Experiment gives La2NiRuO6 (P21/c) a volume of 12.25 Å³/atom (diffraction). When La₂NiRuO₆ in R3̄, #148 is calculated with r2SCAN, the volume is 12.2 Å³/atom. When LiNdS₂ in R3̄m, #166 is calculated with PBE, the volume is 22.2 Å³/atom. When CaBeF₄ in I4₁/amd, #141 is calculated with PBE0, the volume is 12.2 Å³/atom. Measurements on K2SnO3 (Pnma) find a volume of 17.66 Å³/atom (diffraction). We ran r²SCAN+rVV10 on K₂SnO₃ in Cmc2₁, #36 and found that its volume is 17.2 Å³/atom. In the lab, BaF2 (Fm-3m) shows a volume of 19.86 Å³/atom (diffraction). We ran PBE on BaF₂ in P4/nmm, #129 and found that its volume is 18.8 Å³/atom. We ran r2SCAN on Ba₂TaO₃N in I4mm, #107 and found that its volume is 16.4 Å³/atom. Measurements on ZnV2O6 (C2) find a volume of 11.07 Å³/atom (diffraction). When brannerite-type ZnV₂O₆ is calculated with r²SCAN+U, the volume is 11.1 Å³/atom. We ran r2SCAN on MgV₈O₉ in Pmmn, #59 and found that its volume is 9.7 Å³/atom. When LaSbOTe₂ in R3̄m, #166 is calculated with r²SCAN+rVV10, the volume is 27.7 Å³/atom. When CrV₃O₆ in Ia3̄, #206 is calculated with r2SCAN, the volume is 10.2 Å³/atom. We ran r2SCAN on LuPdAl in Pnma, #62 and found that its volume is 18.8 Å³/atom. We ran r2SCAN on Cs₄CoO₂Te in Imm2, #44 and found that its volume is 41.5 Å³/atom. When Cs₂CrCl₄ in Cmce, #64 is calculated with r²SCAN+rVV10, the volume is 30.9 Å³/atom. When AuBe₂ in P6̄2m, #189 is calculated with r2SCAN, the volume is 11.2 Å³/atom. When LiCr2O4 in Imma is calculated with r2SCAN, the volume is 8.8 Å³/atom. We ran r2SCAN on Ca2MnOsO6 in P21/c and found that its volume is 11.2 Å³/atom. When CaAl2SiO6 in C2 is calculated with PBE, the volume is 10.9 Å³/atom. When CuSnF6 (P-1) is measured, the volume is 13.44 Å³/atom (diffraction). We ran PBE on CuSnF₆ in P1̄, #2 and found that its volume is 14.7 Å³/atom. We ran r2SCAN on CsKFe₄O₇ in P6₃mc, #186 and found that its volume is 15.4 Å³/atom. We ran r²SCAN+rVV10 on Na₂BiSbSe₄ in P2/m, #10 and found that its volume is 25.9 Å³/atom. We ran r2SCAN on CsRbNb₂O₆ in P1̄, #2 and found that its volume is 18.2 Å³/atom. Experimentally, BeCl2 (Ibam) has a volume of 22.58 Å³/atom (diffraction). When α-BeCl₂ is calculated with r²SCAN0, the volume is 23.7 Å³/atom. We ran r2SCAN on Sc₂NbNi₂C₅ in I4/mmm, #139 and found that its volume is 10.3 Å³/atom. We ran PBE on YCo₂B₅C in Imm2, #44 and found that its volume is 8.8 Å³/atom.